hybrid DFT (HSE06) run on cubic IrPSe in P213 finished: V/N = 16 Å³/atom
PET-MAD-S 1.6 (machine-learned potential) run on trigonal InSc3N2As2 in P3m1 finished: V/N = 21 Å³/atom
DFT (LDA) run on monoclinic ordered CdS0.75Te0.25 in Cm finished: V/N = 26 Å³/atom
optB88-vdW run on filled beta-cristobalite-type CsTaN2 finished: V/N = 22 Å³/atom
DFT (r2SCAN) run on orthorhombic Nb2Mo2CN2 in Imm2 finished: V/N = 12 Å³/atom
PET-OMat-S (machine-learned potential) run on monoclinic Mo3CuAl2 in P2/m finished: V/N = 15 Å³/atom
DFT (r2SCAN) run on AgSn2Bi3 in Cc finished: V/N = 37 Å³/atom
r2SCAN+rVV10 run on rhombohedral Zr2GaC in R-3m finished: V/N = 17 Å³/atom
TM run on orthorhombic Ga3AlAs2Sb2 in Pmm2, +1.6% equibiaxial strain in (100) finished: V/N = 26 Å³/atom
DFT (PBEsol) run on CuAu-I-type MnNi finished: V/N = 12 Å³/atom [experimental value: volume = 11.89 Å³/atom (diffraction)]
DFT (PBEsol) run on trigonal Be2PbS3 in P-3m1 finished: V/N = 16 Å³/atom
PET-OMat-S+D3(BJ) (machine-learned potential) run on Ba2Sr2AsSe2I in P2/m finished: V/N = 35 Å³/atom